First-principles data

| Crystal | Symmetry | Case | Functional | Remark | Result | experiment |
|---|---|---|---|---|---|---|
| GaSb | R-3m | -1% uniaxial strain along [0001] | r²SCAN | - | ⟨ε⊥⟩ 0.198 % | - |
| La2NbAsO8 | I-4m2 | +2% biaxial strain in the (100) plane | GGA-PBEsol | - | lowest optical phonon frequency at Γ (imaginary shown as negative) 94.83 cm^-1; ε∞ (isotropic average) 3.853; long-wavelength index of refraction (isotropic average) 1.963 | - |
| As1 Nb1 P1 W1 | Imm2 | - | DFT-LDA | - | mean atomic volume 15.6 A^3/atom | - |
| S2 Se2 Te3 Y4 | C2 | - | TM | doubtful: the cell and its end members may not have kept one structure | ΔH_mix relative to Y4Te3S4 (C2/m) and Y4Te3Se4 (C2/m) 12.32 meV atom⁻¹ | - |
| Ag1 Sc1 Se2 | P3m1 | - | TASK | - | CBM effective mass 0.96 m_e | - |
| half-Heusler ZrPdGe | - | - | GGA-PBEsol | - | E_f -0.82 eV/atom | - |
| Li1 Mg1 Te2 | Amm2 | - | PET-MAD-S 1.6 (machine-learned potential) | without LO-TO splitting | top zone-centre optical mode 272 cm^-1 | - |
| Al2 As3 In2 P1 | C2/m | under biaxial strain of +3.6% in the (001) plane, other dimensions fixed | GGA-PBEsol | - | lowest optical phonon frequency at Γ (imaginary shown as negative) 35.66 cm^-1 | - |
| cubic BAs | F-43m | - | PET-OMat-S (machine-learned potential) | - | mean atomic volume 14.0 A^3/atom | volume 13.63 Å³/atom (diffraction) |
| N6 Nb1 Ta3 V2 | P-6 | - | GGA-PBEsol | - | DOS within ~0.4 eV of EF 0.249 states/eV per atom; Hill-averaged shear modulus GH 178.7 GPa; Hill-averaged Young's modulus 448.1 GPa; elastic constant C11 525.4 GPa; elastic constant C12 226.4 GPa; elastic constant C13 139.2 GPa | - |
| ZrNb2C2 | R-3m | - | MACE-MPA-0 (machine-learned potential) | - | elastic constant C44 88.45 GPa; Poisson's ratio (Hill) 0.298; polycrystalline P-wave velocity 7.342 km s⁻¹; transverse wave speed cT in a polycrystalline solid 3.938 km s⁻¹; Debye temperature (elastic) 547.9 K | - |
| Ir3 Nb1 | P63/mmc | with the lattice vectors of WIr3 | PET-OMat-S (machine-learned potential) | - | lowest optical phonon frequency at Γ (imaginary shown as negative) 106.5 cm^-1 | - |
| Ag2 Ca1 Te2 | P-3m1 | - | GGA-PBEsol | - | E_f -0.67 eV/atom | - |
| Pd8Al | I4/mmm | - | GFN1-xTB (tight binding) | - | elastic constant C44 37.49 GPa; Poisson's ratio (Hill) 0.427; polycrystalline P-wave velocity 3.982 km s⁻¹; transverse wave speed cT in a polycrystalline solid 1.423 km s⁻¹; Debye temperature (elastic) 193.3 K | - |
| Pt4SSe7 | P3m1 | - | optB88-vdW | - | calculated band gap Eg 0.00 eV | - |
| Al1 Nb1 O6 Pb2 | P4/mmm | - | r2SCAN+rVV10 | doubtful | CBM effective mass 0.42 m_e | - |
| D022 MoNi3 | - | - | r²SCAN | - | ρλ figure of merit for c-axis transport 26.43 10⁻¹⁶ Ω m² | - |
| As2 Cs1 Hg2 Rb1 | P-3m1 | - | HSE | - | bulk modulus B 27 GPa | - |
| Co2 Ga1 Sc3 | P4/mmm | ε_[001] = -3.6%, uniaxial | r²SCAN | - | lowest optical phonon frequency at Γ (imaginary shown as negative) 109.2 cm^-1 | - |
| AgAu3In8 | Pm-3m | - | GGA-PBEsol | - | E_f -0.19 eV/atom | - |
| I1 In1 O6 Ra1 | P312 | - | PET-MAD-S 1.6 (machine-learned potential) | - | lowest optical phonon frequency at Γ (imaginary shown as negative) 80.36 cm^-1 | - |
| MgZrN2 | I41/amd | - | HSE | without LO-TO splitting | top zone-centre optical mode 566 cm^-1 | - |
| zirconium germanate (ZrGeO4) | I41/amd | - | DFT-LDA | - | CBM effective mass 0.59 m_e | - |
| As1 B1 Ga1 N1 | P-6m2 | -2% biaxial strain parallel to (0001) | LC-ωPBE | - | calculated direct band gap 4.257 eV | - |
| epsilon-Au3In | - | +0.75% biaxial strain parallel to (001) | HSE | - | calculated band gap Eg 0.00 eV | - |
| F6 In1 Th1 Tl1 | P-6 | - | GGA-PBEsol | - | mean atomic volume 17.0 A^3/atom | - |
| Ga1 Ta1 V1 | Imma | - | GGA-PBEsol | - | calculated band gap Eg 0.00 eV | - |
| SC16 gallium arsenide | Pa-3 | - | BEEF-vdW | - | lowest optical phonon frequency at Γ (imaginary shown as negative) 71.28 cm^-1 | - |
| As1 Nb1 Zr1 | P4/nmm | - | PET-OMAD-S (machine-learned potential) | without LO-TO splitting | top zone-centre optical mode 259 cm^-1 | - |
| Br4 Hg1 In1 Sn1 Tl1 | Cm | - | PET-MAD-S 1.6 (machine-learned potential) | - | mean atomic volume 33.3 A^3/atom | - |
| Cl6 Hf1 Hg1 | R-3 | ε_[0001] = +4.5%, uniaxial | PET-OMat-S (machine-learned potential) | - | E(ε) − E(0) 4.920 meV atom⁻¹; uniaxial stress (+ tensile, − compressive) 1.316 GPa | - |
| Ca1 F1 I1 | P4/nmm | - | DFT-LDA | doubtful | direction-averaged hole mass mh (harmonic mean) 0.776 m_e | - |